1. Hf4Co2In3Ga2 (P2/m): r²SCAN volume per atom 18.6 Å3/atom
2. intermetallic Ti2AuGa (No. 65): r²SCAN volume per atom 16.3 Å3/atom
3. lead indium neptunium bromide Pb2InNpBr8 (No. 10): r2SCAN+rVV10 volume per atom 36.8 Å3/atom
4. Y5Ga2Al (I4/mcm): r²SCAN volume per atom 26.4 Å3/atom
5. C16H10N4O8Zn2 (P21/c): r2SCAN+rVV10 volume per atom 10.7 Å3/atom
6. YAgAuAl (F-43m): r²SCAN volume per atom 19.5 Å3/atom
7. intermetallic Ba2Au5Ga3 (No. 115): r²SCAN volume per atom 23.3 Å3/atom
8. CoCl3F4 (No. 2): r2SCAN+U+rVV10 volume per atom 18.1 Å3/atom
9. iron silicide Fe4Si (No. 87): r²SCAN volume per atom 11.6 Å3/atom
10. lanthanum nickel silicide LaNi2Si (No. 166): r²SCAN volume per atom 17.4 Å3/atom [observed: volume = 17.63 Å³/atom (293 K, diffraction)]
11. intermetallic WCr4Pt (No. 216): r²SCAN volume per atom 12.7 Å3/atom
12. K3TiBr6 (P21/c): r2SCAN+U+rVV10 volume per atom 32.3 Å3/atom
13. tantalum palladium sulfide Ta4Pd3S16 (No. 12): r2SCAN+rVV10 volume per atom 19.5 Å3/atom
14. lanthanum iron bromide La7FeBr12 (No. 148): r2SCAN+rVV10 volume per atom 34.2 Å3/atom
15. post-perovskite Fe2O3: r2SCAN+U volume per atom 9.6 Å3/atom [observed: Fe2O3 (R-3c): volume = 10.06 Å³/atom (diffraction)]
16. intermetallic Ca6CuGa5 (No. 65): r²SCAN volume per atom 23.9 Å3/atom
17. strontium calcium lead bromide Sr2CaPbBr8 (No. 10): r2SCAN+rVV10 volume per atom 35.6 Å3/atom
18. thallium lead bromide Tl5Pb3Br12 (No. 189): r2SCAN+rVV10 volume per atom 34.0 Å3/atom
19. WPd4Pt4 (I4/mmm): r²SCAN volume per atom 15.1 Å3/atom
20. Se2O2F2 (No. 5): r2SCAN+rVV10 volume per atom 15.7 Å3/atom
21. Ba2UBe2As4 (C2/m): r²SCAN volume per atom 24.7 Å3/atom
22. cesium gold oxide CsAuO2 (No. 63): r²SCAN volume per atom 24.7 Å3/atom
23. intermetallic YbNiGa (No. 62): r²SCAN volume per atom 17.4 Å3/atom
24. Ba6NpO8 (Fm-3m): r2SCAN+U volume per atom 21.7 Å3/atom
25. lanthanum cerium phosphide La2CeP3 (No. 164): r2SCAN+rVV10 volume per atom 26.9 Å3/atom
26. intermetallic LiPt2 (No. 227): r²SCAN volume per atom 16.7 Å3/atom [observed: volume = 18.29 Å³/atom (diffraction)]
27. CsK2CdH5 (I4/mcm): r²SCAN volume per atom 20.6 Å3/atom
28. NaIr(SO4)2 (No. 12): r²SCAN volume per atom 12.2 Å3/atom
29. intermetallic Zr3Ni2Zn3 (No. 189): r²SCAN volume per atom 16.7 Å3/atom
30. silver molybdenum chloride Ag2MoCl6 (No. 2): r2SCAN+U+rVV10 volume per atom 23.0 Å3/atom
31. Y5PS4 (No. 87): r²SCAN volume per atom 21.5 Å3/atom
32. Zr8Ga4CN3 (No. 164): r²SCAN volume per atom 16.3 Å3/atom